First-principles data

At the HSE06 level, monoclinic mercury tungsten oxide Hg5W18O54 (space group Cm, No. 8) shows a calculated band gap of 0.75 eV.
According to HSE06, SmTaON2 perovskite (remark: 4f levels left out) has a calculated band gap of 1.82 eV.
According to r2SCAN, CrAgGe2 (space group Amm2) has a net moment of 0.01 μB/atom.
According to r²SCAN+rVV10, trigonal MgAs2O6 (space group P-31m, No. 162) has a bulk modulus of 157 GPa.
According to r2SCAN, the (110) surface of tetragonal yttrium thorium iron carbide Y2ThFeC3 (space group P4/mmm, No. 123) has a surface energy of 1.03 J/m2.
At the r2SCAN level, Mn6RhAl (space group Amm2) shows a largest atomic moment of 3.78 μB, a magnetisation of 0.78 T, a size of the spin polarisation at Fermi level of 31 % and a lead of parallel spins over the best other order of -156 meV per magnetic atom.
According to r2SCAN, orthorhombic barium palladium aluminum oxide BaPdAl2O5 (space group Pmmn, No. 59) has a volume of 15.6 Å³/atom.
According to r2SCAN, the (101) surface of tetragonal intermetallic CrRhPt2 (space group P4/mmm, No. 123) has a work function of 4.64 eV.
According to HSE06, orthorhombic SO2F2 (space group Fmm2, No. 42) has a calculated least direct gap of 8.46 eV.
According to r2SCAN, orthorhombic barium zinc oxide BaZn4O5 (space group Cmc2_1, No. 36) has a volume of 13.7 Å³/atom.
At the diffusion Monte Carlo on cohesion (with LDA's fixed nodes, against r²SCAN) level, hexagonal sodium iodide NaI (space group P6_3/mmc, No. 194) shows a correction by diffusion Monte Carlo to the cohesive energy of 0.07 eV per atom.
According to BEEF-vdW, Ru2Be17 (space group R-3m) (compare: mixture) has a formation energy in BEEF-vdW of -0.180 eV per atom, a spread of the formation energy over BEEF-vdW's ensemble of 0.028 eV per atom, a spread of the energy above the mixture of its competing phases of 33 meV per atom and a share of the ensemble in which it lies below the mixture of its competing phases of 53 %.
According to r2SCAN, monoclinic magnesium molybdenum oxide Mg2MoO5 (space group Cc, No. 9) has an energy of formation of -2.54 eV/atom.
According to r2SCAN, AlHfBO5 (space group C2/c) has a density of 6.91 g/cm³, an energy above competing phases of 95 meV/atom and a cohesive energy of 6.97 eV/atom.
When Be3N2 (Ia-3) is measured, the band gap is 3.8 eV (film, ellipsometry). According to r2SCAN, Be3N2 (space group P-3m1) has a calculated least direct gap of 6.71 eV.
According to r2SCAN, cubic scandium nickel iridium silicide Sc6Ni8Ir8Si7 (space group Fm-3m, No. 225) has a net moment of 0.00 μB/atom.
At the HSE06 level, rhombohedral TlH3Br4 (space group R-3c, No. 167) shows a calculated least direct gap of 4.64 eV.
According to r2SCAN, monoclinic intermetallic Ta2RhZn (space group C2/m, No. 12) has a density of 14.06 g/cm³, an energy above competing phases of 102 meV/atom, a cohesive energy of 5.99 eV/atom and a states at Fermi level of 0.77 per eV per atom.
At the r2SCAN level, monoclinic Sc3V3CH (space group Cm, No. 8) shows an energy of formation of -0.12 eV/atom.
According to r2SCAN, the (210) surface of orthorhombic niobium molybdenum bismuth antimonide Nb5MoBiSb (space group Pmm2, No. 25) has a surface energy of 2.05 J/m2.
According to r²SCAN+rVV10, trigonal AuSbS3 (space group P31m, No. 157) has a volume of 25.0 Å³/atom.
At the r²SCAN+U level, rhombohedral strontium manganese fluoride SrMnF6 (space group R-3, No. 148) shows a volume of 14.5 Å³/atom.
At the r2SCAN level, tetragonal intermetallic Ni3PdPt2 (space group P4/mmm, No. 123) shows a volume of 13.1 Å³/atom.
At the r2SCAN level, orthorhombic yttrium iron aluminum silicide Y2Fe4AlSi3 (space group Amm2, No. 38) shows a bulk modulus of 109 GPa.